Calculations on monoclinic Cd₆S₃Se₂Te in Cm, #8 (-0.5% biaxial strain in the (001) plane) with PBE yield an energy relative to the unstrained cell of 0.278 meV/atom and a mean in-plane stress, positive in tension of -0.310 GPa.
In experiments on InTe (P63/mmc), the band gap is 1.8 eV (film, 2 layers, scanning tunnelling spectroscopy). With LDA, we obtain for hexagonal indium(II) telluride in P6₃/mmc, #194 (-3.6% biaxial strain in the (0001) plane, other dimensions held) a computed smallest direct gap of 0.696 eV.
Experimentally, unstrained MgF2 (P42/mnm) has a static permittivity of 5.5. Calculations on rutile magnesium difluoride in P4₂/mnm, #136 (-0.5% biaxial strain in the (001) plane) with PBEsol yield a static permittivity of 5.3.
With SevenNet-0 (machine-learned potential), we obtain for trigonal AlAs₃In₂ in P3m1, #156 a volume of 27.5 Å³/atom.
Measurements on GeS (Pnma) find a band gap of 1.69 eV (orthorhombic layered, 80 K, optical absorption). Calculations on orthorhombic germanium(II) sulfide with GW (G0W0 from PBE) yield a computed band gap of 1.40 eV.
Calculations on orthorhombic Ag₃Cu₂GaNi₂ in Pmmm, #47 (at 6 GPa) with PBE yield a lattice constant a of 3.775 Å, a lattice constant b of 3.987 Å, a lattice constant c of 7.217 Å, a density of 9.749 g/cm³, a mean distance to the nearest neighbour of 2.588 Å and a shortest distance from Cu to its first shell of neighbours of 2.596 Å.
Calculations on MoP in P-6m2 with AM05 yield a density of states within about 0.2 eV of the Fermi level of 0.380 states/eV per atom and a mean Fermi velocity of 6.371 10⁵ m/s.
Calculations on cubic AgLaO₆PbTe in F4̄3m, #216 with r2SCAN yield a computed smallest direct gap of 0.871 eV.
With rSCAN, we obtain for monoclinic Al₆As₅P in Pm, #6 (-4.5% biaxial strain in the (001) plane) a hole mass (harmonic mean over directions) of 0.294 m_e.
With WC, we obtain for cubic BiCuLi₂ in Fm3̄m, #225 a density of states within about 0.2 eV of the Fermi level of 0.342 states/eV per atom and a mean Fermi velocity of 7.291 10⁵ m/s.
With LDA, we obtain for beta-tin Ge in I41/amd (remark: doubtful: it includes the strain energy of another functional's geometry) an energy relative to the lonsdaleite structure of 157.5 meV/atom.
Calculations on hexagonal CO₄Si in P6₃, #173 with SevenNet-0 (machine-learned potential) yield an energy of formation of -1.82 eV/atom.
With PBEsol, we obtain for Pb2STe in R-3m (+1% biaxial strain in the (11-20) plane) a volume of 29.6 Å³/atom.
With PW91, we obtain for orthorhombic Al₃Cu₂ in Immm, #71 (+0.8% uniaxial strain along [100]) a density of states within about 0.2 eV of the Fermi level of 0.347 states/eV per atom.
Calculations on cubic CdGa₄O₈Zn in F4̄3m, #216 with GFN1-xTB (tight binding) yield a shear modulus (Hill average) of 30.34 GPa, a Young's modulus (Hill average) of 81.53 GPa, an elastic constant C11 of 111.7 GPa, an elastic constant C12 of 74.53 GPa, an elastic constant C44 of 42.12 GPa and a Poisson's ratio (Hill average) of 0.344.
With LDA, we obtain for tetragonal MnO₆Pb₂Ti in P4/mmm, #123 (-2.4% uniaxial strain along [110], other dimensions held) a density of states within about 0.2 eV of the Fermi level of 0.150 states/eV per atom, a spin polarisation near the Fermi level of 76.34 %, a largest spin moment on one atom of 2.513 μB, an energy relative to the unstrained cell of 7.757 meV/atom and a uniaxial stress, positive in tension of -8.938 GPa.
With PBE, we obtain for hexagonal As₄Mo₃Ta in P6̄m2, #187 (+2% uniaxial strain along [0001]) a volume of 16.8 Å³/atom.
Calculations on Mn2SeTe in P2/m (-3% uniaxial strain along [001]) with r2SCAN yield a net moment of 0.00 μB/atom.
Calculations on cubic perovskite caesium cadmium fluoride (-1% uniaxial strain along [110]) with PBE0@PBE yield a computed smallest direct gap of 7.485 eV.
Calculations on orthorhombic N₂ScTi in Pmmn, #59 (-2% uniaxial strain along [010]) with PBE yield a lattice constant a of 3.092 Å, a lattice constant b of 4.294 Å, a lattice constant c of 6.222 Å, a density of 4.857 g/cm³, a mean distance to the nearest neighbour of 2.142 Å and a shortest distance from Sc to its first shell of neighbours of 2.148 Å.
Calculations on HfTiZr2O8 in P-1 (-3% biaxial strain in the (001) plane) with PBEsol yield an energy relative to the unstrained cell of 25.17 meV/atom and a mean in-plane stress, positive in tension of -11.24 GPa.
With HSEsol, we obtain for Na3CuI4 in P-43m a computed band gap of 3.54 eV.
Calculations on GaB5N4As2 in P3m1 with LDA (remark: doubtful: it includes the strain energy of another functional's geometry) yield an energy of formation of -0.61 eV/atom.
With PBE+D3(BJ), we obtain for monoclinic AgBr₄Sc in P2/m, #10 a lowest optical phonon at the zone centre (negative if imaginary) of 34.16 cm⁻¹, a mean electronic relative permittivity of 4.570 and a long-wavelength refractive index (mean over directions) of 2.138.